Simulation summary

DFT-LDA gives InAl3P3Sb (space group Pmm2) a calculated smallest direct gap of 0.912 eV.
BLYP gives aluminum niobium oxide (AlNbO4) (space group F-43m) (remark: without LO-TO splitting) a top zone-centre optical mode of 990 cm⁻¹.
HSE gives RbSrH2F (space group P4/mmm) a calculated band gap of 3.74 eV.
PET-OMAD-S (machine-learned potential) predicts that the Ir-In compound IrIn (space group Pm-3m) has a cell volume per atom of 16.6 Å3/atom.
r²SCAN predicts that AgInTe2O8 (space group C2/m) ((001) in-plane biaxial strain of -1.5%) has a min. optical phonon freq. at Γ (imag. as negative) of 51.40 cm⁻¹.
GGA-PBEsol gives cristobalite-type BAsO4 ((110) in-plane biaxial strain of -2.4%) a cell volume per atom of 11.2 Å3/atom. As measured, unstrained BAsO4 (I-4) has a volume of 11.26 Å³/atom (diffraction).
SOGGA predicts that scandium indium aluminum nitride (Sc2In2AlN5) (space group R-3m) has a cell volume per atom of 11.1 Å3/atom.
HSE predicts that Bi4S3O4 (space group Amm2) has a calculated band gap of 2.03 eV.
PBEsol+D3(BJ) predicts that In2GaAlSb2P2 (space group P1) has a harmonic mean of the directional hole effective masses of 0.099 m_0.
SG4 gives VMoN (space group P4/nmm) a cell volume per atom of 10.8 Å3/atom.
HSE predicts that V2CAl (space group R-3m) has a cell volume per atom of 11.9 Å3/atom.
rVV10 gives GeAs2Te4 (space group R-3m) a cell volume per atom of 29.2 Å3/atom.
GGA-PBEsol gives CuPS3 (space group P42/mnm) (+2.4% [001] uniaxial strain) (remark: without LO-TO splitting) a top zone-centre optical mode of 556 cm⁻¹.
PET-MAD-S 1.6 (machine-learned potential) gives LiRhF4 (space group Cmmm) (+2.4% uniaxial strain along [010]) a min. optical phonon freq. at Γ (imag. as negative) of 35.50 cm⁻¹.
HSE predicts that the Nb-Al-Mn compound NbAl2Mn3 (space group P4/mmm) has a speed of sound (shear waves, polycrystal) of 3.526 km s⁻¹ and a Debye temperature from elastic constants of 459.5 K.
PET-OMat-S (machine-learned potential) predicts that the Cs-Ba-Sr-Bi compound Cs4BaSr3Bi4 (space group I-42m) has a cell volume per atom of 53.0 Å3/atom.
r²SCAN predicts that infinite-layer CaCuO2 ((100)-plane biaxial strain: +3%, cell clamped out of plane) has an avg. NN distance rNN of 2.081 Å, a shortest bond length from Cu to its first coordination sphere of 1.917 Å and a maximum first-shell bond length around copper of 1.974 Å.
HSE06+D3 predicts that indium sulfide (InS) (space group Fmm2) has a calculated smallest direct gap of 1.834 eV. Experimentally, InS (Pnnm) has a smallest direct gap of 2.44 eV (single crystal, 300 K, optical measurements).
r²SCAN gives Ti3C2As (space group P63/mmc) a cell volume per atom of 12.2 Å3/atom.
vdW-DF2 gives tantalum tungsten titanium carbide (TaWTiC3) (space group R3) a cell volume per atom of 11.6 Å3/atom.
AM05 gives Pb5S2Se2Te (space group R3m) (+2% [0001] uniaxial strain) a cell volume per atom of 28.5 Å3/atom.
PET-OMAD-S (machine-learned potential) gives TaHfRu6 (space group P4/mmm) a c44 of 125.7 GPa, a ν_VRH of 0.338, a polycrystalline P-wave velocity of 5.318 km s⁻¹, a speed of sound (shear waves, polycrystal) of 2.634 km s⁻¹ and a Debye temperature from elastic constants of 360.4 K.
HSE predicts that the Mg-Ag-Al compound Mg2AgAl (space group P63/mmc) (remark: doubtful: it includes the strain energy of another functional's geometry) has an E_form of -0.09 eV/atom.
r²SCAN gives Cd3SnSe4 (space group I-42m) (on the lattice of Cd3ZnSe4) a min. optical phonon freq. at Γ (imag. as negative) of -48.19 cm⁻¹.
HSE gives Ta2NbAu6 (space group R-3m) a bulk elastic modulus of 203 GPa.
r²SCAN gives the Nb-Rh-Co compound NbRhCo4 (space group F-43m) a net spin moment of 1.21 μB per atom.
PET-MAD-S 1.6 (machine-learned potential) gives defect chalcopyrite CdIn2Te4 (P = 4 GPa) a cell volume per atom of 32.1 Å3/atom. Measurements on CdIn2Te4 (I-4) at ambient pressure find a volume of 34.10 Å³/atom (diffraction).
MACE-MPA-0 (machine-learned potential) predicts that TaIrRhIn (space group I-4m2) has a min. optical phonon freq. at Γ (imag. as negative) of 86.15 cm⁻¹.
HSE predicts that Hg2SnSiBi4 (space group I-4) has a calculated band gap of 0.00 eV.
r²SCAN gives CdSiN2 (space group I-42d) ((001)-plane biaxial strain: +2.4%, cell clamped out of plane) an avg. NN distance rNN of 1.910 Å, a shortest bond length from Cd to its first coordination sphere of 2.333 Å and a maximum first-shell bond length around cadmium of 2.333 Å.
r²SCAN predicts that strontium bismuth bromide (Sr3BiBr3) (space group Pm-3m) (remark: without LO-TO splitting) has a top zone-centre optical mode of 152 cm⁻¹.
PET-MAD-S 1.6 (machine-learned potential) gives magnesium rhodium carbide (Mg2Rh6C) (space group Fm-3m) (remark: without LO-TO splitting) a top zone-centre optical mode of 601 cm⁻¹.